Calculated properties

crystal, symmetry, case, measured, functional, result
Ag2 Mg1 S4 Sn1, "P-42m, #111", -1% (001) biaxial strain, -, rVV10, strain energy 0.694 meV/atom; ⟨σ_∥⟩ (tension positive) -0.464 GPa
C2 Si1 V1, "R3m, #160", -, -, HSE06, "near-Fermi-level density of states (DOS, window half-width ≈ 0.2 eV) 0.321 states/eV per atom; average Fermi velocity 3.691 10⁵ m/s"
strontium pyrotantalate, "Cmcm, #63", under 20 GPa pressure, Sr2Ta2O7 (Cmcm) at ambient pressure: band gap = 4.6 eV (powder), HSE06, calculated lowest direct band-gap energy E_dir 4.068 eV
Cu1 Mg1 Pb1 Pt1, "F-43m, #216", -, -, PET-OMAD-S (machine-learned potential), single-crystal elastic constant C11 85.69 GPa; single-crystal elastic constant C12 96.06 GPa; single-crystal elastic constant C44 26.10 GPa
Ba1 Li1 P1, "P63/mmc, #194", -, "a = 4.5, c = 8.605 Å (diffraction cell quoted from ICSD 416890)", r2SCAN, volumetric mass density 3.790 g/cm3; mean nearest-neighbour distance 2.867 Å; lattice constant a 4.509 Å; unit cell dimension c 8.722 Å; avg. NN distance at the P site (3 neighbors) 2.603 Å
Zr3Pt2RuZn3, P-62m, -, -, r2SCAN, volumetric mass density 10.38 g/cm3; mean nearest-neighbour distance 2.673 Å; lattice constant a 7.243 Å; unit cell dimension c 3.385 Å; avg. NN distance at the Ru site (9 neighbors) 2.664 Å
YO2, Amm2, -, -, mBJ, calculated electronic band gap 4.7 eV
ordered Sr0.75Ca0.25Se2, "P2, #3", uniaxially strained by +2.4% along [001], -, HSE06, volume per atom 29 Å³ per atom
manganese telluride, "Cmc21, #36", -, "MnTe (P63/mmc): volume = 25.70 Å³/atom (300 K, diffraction)", r2SCAN, volume per atom 32 Å³ per atom
Ba2 Cd3 Ge4 Mg1, "C222, #21", -0.5% (001) biaxial strain, -, r2SCAN, volume per atom 25 Å³ per atom
Cr1 Ru1 Ta2, "P4/mmm, #123", -, -, optB88-vdW, calculated electronic band gap 0.0 eV
Pb5C4Ge, I-4m2, -0.5% biaxial strain in the (001) plane, -, r2SCAN, calculated electronic band gap 0.0 eV